First-principles data

## anatase titanium dioxide (space group I4₁/amd), -2% uniaxial strain parallel to [001]
rigid-ion Morse (force field) results
E_strained − E_unstrained: 2.012 meV/atom
uniaxial tensile stress (negative in compression): -2.870 GPa

## ordered In₀.₅Al₀.₅P (space group P4̄m2), biaxially strained by +1.6% in the (001) plane, cell otherwise fixed
HSE06@PBE results
theoretical bandgap energy: 2.1 eV
expt.: In0.5Al0.5P (zincblende random alloy, F-43m): smallest direct gap 2.6 eV (film, low-temperature optical absorption)

## ordered CdS₀.₅Se₀.₅ (space group P3m1)
r2SCAN meta-GGA results
remark: without LO-TO splitting
highest Γ-point phonon frequency: 291 1/cm

## InMg₄Y (space group F4̄3m)
DFT-LDA results
mean atomic volume: 23 Å3/atom

## iron(II) sulfide, freestanding sheet
WC results
theoretical bandgap energy: 0.0 eV

## TlSr (space group Pm3̄m), biaxial ε∥ = +1.2%, (001) plane
GGA-PBEsol results
remark: without LO-TO splitting
highest Γ-point phonon frequency: 90 1/cm

## Cu2CdSnO4 (space group C2/m)
GGA-PBE results
remark: doubtful: it includes the strain energy of another functional's geometry
E_f: -0.9 eV atom⁻¹

## Al₂NbCs₃Si₃ (space group P6̄2m)
PET-OMat-S (machine-learned potential) results
wavenumber of the lowest-lying optical phonon at the Brillouin zone centre (negative if imaginary): 51.67 1/cm